DFT results

TbAgTe₂ in P4̄2₁m / r²SCAN / V/N: 30 Å³ per atom
Ac4GeTe3 in Cmmm / r²SCAN / V/N: 37 Å³ per atom
Mg2ZnTe3 in Cmc21 / r²SCAN / density: 4.30 g/cm^3 / E_compound − E_competing phases: 12 meV per atom / E_coh: 2.83 eV/atom
half-Heusler LiBeSb in F4̄3m / the study of doping limits (r2SCAN, against HSE06's band edges) / n-type doping limit (E_CBM − EF): 1.28 eV / p-type dopability limit above the valence band edge: -0.90 eV
smirnite (Bi₂O₂(TeO₃)) / r2SCAN+D4 / G-modulus: 30 GPa / E-modulus: 75 GPa
Bi₂₃GaGe₂O₄₀ in P1 / r2SCANh / V/N: 16 Å³ per atom
TiCrB₄ in P6/mmm / r²SCAN / B0: 247 GPa
Sr3TiO5 in I4/mcm / r2SCAN+rVV10 / magnetic moment per atom: 0.0 μ_B/atom
SiS2 in P63mc / r2SCAN+rVV10 / V/N: 18 Å³ per atom; vs experimental value: SiS2 (I-42d): volume = 21.34 Å³/atom (diffraction)
MgAg12Zn6 in R-3 / r²SCAN / density: 9.19 g/cm^3 / E_compound − E_competing phases: 20 meV per atom / E_coh: 2.41 eV/atom / density of states at the Fermi energy: 0.26 per eV per atom
HfCuSi in Pnma, (210) facet / r²SCAN (remark: on (210), N next to Hf, H to Hf and Si) / r²SCAN barrier height ΔE‡ for dissociating adsorbed NH₃: 1.16 eV / r2SCAN energy of NH₃ fragments coadsorbed on neighboring sites: -0.99 eV / r2SCAN transition-state energy for NH₃ dissociation: -0.313 eV
CuAl2-type FeSn₂ / BEEF-vdW / magnetic moment per atom: 0.0 μ_B/atom
hexagonal DyInO₃ / r²SCAN (remark: 4f moments left out) / magnetic moment per atom: 0.0 μ_B/atom
KGd(CO₃)₂ in C2/c / HSE / calculated bandgap: 6.2 eV
Zn₃SeS₂ in Imm2, (100) facet / r²SCAN / surface energy: 0.5 J m-2
NbRhSi in Pnma, (112) facet / r²SCAN / electron work function: 4.6 eV
Ba₃CaSn₂O₆ in P3̄m1, (101̄1) facet / r²SCAN / surface energy: 0.8 J m-2
Hf₃C₂O in C2/m, Cᵢ center / r²SCAN / effective volume of one added carbon atom: 12.6 Å³ / M_tot(host cell + one C atom) − M_tot(host cell): 0.00 Bohr magnetons
Ga₄NbO₈ in C2/m / r²SCAN (remark: with most of the surface rearranged) / elongation of the equilibrium crystal shape: 1 / flatness of the crystal's equilibrium form: 1.245 / proportion of the equilibrium particle surface occupied by the dominant facet type: 27 % / Wulff-shape surface energy Σγ_hkl A_hkl/ΣA_hkl: 0.98 J m-2 / E_f of a 5 nm nanoparticle: -2.133 eV/atom / sphericity of the equilibrium crystal shape: 0.90
Tl₂TiGe₃O₉ in P6₃/m / HSE / calculated Eg^dir: 4.13 eV / bandgap calculated with spin–orbit coupling (SOC): 4.02 eV / density: 6.11 g/cm^3 / E_compound − E_competing phases: -2 meV per atom
MgGe2O5 in Cmcm / r²SCAN / enthalpy of formation: -2.1 eV/atom
La2HgO2S2 in C2/m, (601) surface / r²SCAN / surface energy: 0.7 J m-2
Sn₅Se₇ in C2/m / GGA-PBEsol / calculated bandgap: 0.0 eV
Zr₄Zn₂S in C2/m, (001) facet / r²SCAN / surface energy: 1.7 J m-2
TiZn₃Ga₃ in Cmmm / r²SCAN / enthalpy of formation: -0.2 eV/atom
In₂O(PO₄) in P1̄ / r2SCAN+rVV10 / enthalpy of formation: -2.1 eV/atom
ScCuIn2 in Cmcm / r2SCAN+rVV10 / V/N: 19 Å³ per atom
Sr2Au2Bi in P4/mbm / r2SCAN+rVV10 / B0: 50 GPa
Sr₂PdSn₆ in Cmce, (100) facet / GGA-PBEsol / surface energy: 0.8 J m-2
Mg₂CdZnSe₄ in I4̄2m, (114) facet / r2SCAN+rVV10 / surface energy: 0.8 J m-2
SrLa5Te8 in I-4 / r2SCAN+rVV10 / B0: 52 GPa
Co₂AlSi in Fm3̄m, (110) facet / r²SCAN / electron work function: 4.8 eV